DFT results

formula & symmetry & system & measured & method & calculated E$_g$^dir [eV] \\
\hline
Mg$_3$O$_4$Zn & P4/mmm & -4.5% uniaxial strain along [001] & - & GW (G0W0 from PBE) & 6.404 \\
MgZnGa4O8 & F-43m & - & Zn0.5Mg0.5Ga2O4 (alloy, spinel, Fd-3m): optical gap = 4.75 eV (single crystal, 298 K, direct, from α² extrapolation, optical absorption) & PBE0@PBE & 5.480 \\
Cs$_2$I$_9$Pb$_3$Tl & P$\bar{3}$m1 & - & - & HSE06 hybrid DFT & 2.003 \\
ilmenite LiNbO$_3$ & - & - & LiNbO3 (R3c): smallest direct gap = 3.9 eV (single crystal, 298 K, direct transition) & GGA-PBE & 3.993 \\
PbSb2O6-type O$_6$Sb$_2$Sr & P$\bar{3}$1m & -1.2% biaxial strain in the (0001) plane & - & RPBE & 2.837 \\
gahnite (Al$_2$O$_4$Zn) & - & +2.4% biaxial strain in the (001) plane & - & WC & 3.836 \\
BaPCl & Cc & -2% biaxial strain in the (001) plane & - & GGA-PBEsol & 0.717 \\
Ge$_2$NbO$_8$Y & I$\bar{4}$ & - & - & GGA-PBE & 2.971 \\
CaAl2ZrO6 & P4/mmm & - & - & GGA-PBE & 2.405 \\
CsF$_3$Sr & Pm$\bar{3}$m & - & - & GGA-PBE & 6.218 \\
GeSi2O6 & C222 & +2% uniaxial strain along [001], other dimensions held & - & PBE0@PBE & 6.842 \\
GeO$_8$Si$_3$ & P3 & +2.4% biaxial strain in the (0001) plane & - & PBE0@PBE & 7.370 \\
O$_8$Sc$_2$TaV & I$\bar{4}$ & +3% biaxial strain in the (001) plane & - & r²SCAN+rVV10 & 2.786 \\
BiNbO$_6$Pb$_2$ & Pmm2 & - & - & HSE06@PBE & 2.650 \\
AsIn$_4$Sb$_3$ & P$\bar{4}$3m & on the lattice of Ga4AsSb3 & - & HSE06 hybrid DFT & 1.051 \\
Sn3S4Se2 & - & sheet, +1% biaxial strain in its plane & - & HSE06@PBE & 1.819 \\
AlN$_4$Sc$_3$ & C2/m & - & - & HSE03 & 2.244 \\
trigonal ordered Ba0.5Ca0.5Sb2O6 & P-31m, trigonal & (0001) biaxial strain, ε = +1.6% & - & PBE0@PBE & 5.248 \\
Ag$_3$F$_8$H$_4$Li & R$\bar{3}$m & at 6 GPa & - & PBE0@PBE & 4.616 \\
C$_2$GeSn & Cm & -0.5% biaxial strain in the (001) plane & - & HSE06@PBE & 2.867 \\
HfO$_4$Si & F$\bar{4}$3m & on the lattice of TiSiO4 & - & AM05 & 5.514 \\
HfO$_8$Sn$_3$ & Cmmm & at 1.5 GPa & - & GGA-PBEsol & 1.073 \\
InAlSe3 & P63/mmc & on the lattice of InAlS3 & - & HSE03 & 1.490 \\
Tl3AsS3 & R3m & at 0.5 GPa & - & GGA-PBE & 1.027 \\
KNb$_2$O$_6$Rb & P4/mmm & - & - & r2SCAN meta-GGA & 1.939 \\
Ga$_4$N$_6$ScY & Cm & - & - & PBEsol0 & 4.556 \\
O$_6$Pb$_2$SnZr & I4mm & - & - & HSE06@PBE & 3.749 \\
BaCaO6Ti2 & P4/mmm & - & - & DFT-LDA & 1.980 \\
MgZnO2 & R3m & +1% biaxial strain in the (0001) plane & MgZnO2 (alloy, P63mc): band gap = 4.5 eV (film) & GLLB-SC & 3.740 \\
Br$_2$ClCsPb & P4/mmm & - & Br2ClCsPb (alloy, Pnma): band gap = 2.59 eV & HSE06 hybrid DFT & 2.467 \\
LaO$_6$Sc$_2$Y & P$\bar{3}$m1 & +3% biaxial strain in the (10-10) plane & - & mBJ & 4.417 \\
wurtzite CSn & - & - & - & PBE0@PBE & 2.127 \\